Computed values

crystal	space group	case	method	result	measured
RbBaHgSb	F-43m	-	HSE06 hybrid DFT	calculated smallest direct gap 1.609 eV	-
GaNbO4	I-4	+2% uniaxial strain along [110]	HSE06 hybrid DFT	calculated smallest direct gap 6.542 eV	-
ZrAuGa	F-43m	uniaxial [001] strain of +0.75%	DD-PBE0	calculated smallest direct gap 0.749 eV	-
Al₂PSb	Pmc2₁	+0.5% biaxial strain parallel to (001)	PBE0	calculated smallest direct gap 2.100 eV	-
KBiO₂	C2/c	-	r2SCAN meta-GGA	calculated smallest direct gap 2.150 eV	-
Ge₂N₂O	Cmc2₁	+3% strain along [010], no Poisson relaxation	DFT (PBEsol)	calculated smallest direct gap 2.693 eV	-
Be₃Hg₂Se₃Te₂	Cm	-	HSE06 hybrid DFT	calculated smallest direct gap 1.220 eV; hole mass (harmonic mean over directions) 0.475 m_e	-
layered LiCoO₂	R-3m	-	HSE06 hybrid DFT	calculated smallest direct gap 4.341 eV	-
cubic MgO₂	-	-1.5% biaxial strain parallel to (001)	HSE06 hybrid DFT	calculated smallest direct gap 6.528 eV	MgO2 (Pa-3): optical gap = 4.41 eV (nanostructure, UV-Vis absorption)
GeSi₂	P3m1	+2.4% strain along [0001], no Poisson relaxation	WC	calculated smallest direct gap 1.151 eV	-
RbCd₃ZnPAs₂	Pmm2	-	r2SCANh	calculated smallest direct gap 0.981 eV	-
Mg4ZnSe5	R3m	-	vdW-DF2	calculated smallest direct gap 1.548 eV	-